DFT results

PET-OMAD-S (machine-learned potential) predicts that orthorhombic SbTaO4 [Cmc21, No. 36] has an average volume per atom of 13.6 A^3/atom. When SbTaO4 (Pnna) is measured, the volume is 13.37 Å³/atom (diffraction). DFT-PBEsol predicts that orthorhombic Sc2IrCrO8 [Cmmm, No. 65] has an average volume per atom of 11.0 A^3/atom.